{"formula": "Y3Ag2Ga", "sg": "P4/mmm", "xc": "mBEEF", "density of states within about 0.2 eV of the Fermi level [states/eV per atom]": 0.573}
{"formula": "rhombohedral SrPdPt3Ag", "sg": "R3m", "xc": "HSE06 hybrid DFT", "formation energy [eV/atom]": -0.5}
{"formula": "tetragonal YTa2Si2C", "sg": "P4/mmm", "xc": "rSCAN", "density of states within about 0.2 eV of the Fermi level [states/eV per atom]": 0.435}
{"formula": "RbCl", "sg": "P63/mmc", "xc": "r2SCAN meta-GGA", "transverse speed of sound in a polycrystal [km/s]": 1.670, "elastic Debye temperature [K]": 168.2, "lab value": "RbCl (Fm-3m): transverse speed of sound 1.66 km/s (at 298 K), Debye temperature 168.9 K (from elastic constants, ultrasonic elastic constants at low temperature)"}
{"formula": "triclinic Au4Se4IBr3", "sg": "P1", "xc": "DD-PBE0", "calculated band gap [eV]": 1.0}
{"formula": "SrTiPt2Al", "sg": "I-4m2", "xc": "WC", "density of states within about 0.2 eV of the Fermi level [states/eV per atom]": 1.054}
{"formula": "hexagonal Y2Pt2Te", "sg": "P-6m2", "xc": "DFT-LDA", "formation energy [eV/atom]": -1.1}
{"formula": "monoclinic ZnWSe4", "sg": "C2/c", "xc": "DFT (PBEsol)", "remark": "doubtful: it includes the strain energy of another functional's geometry", "formation energy [eV/atom]": -0.1}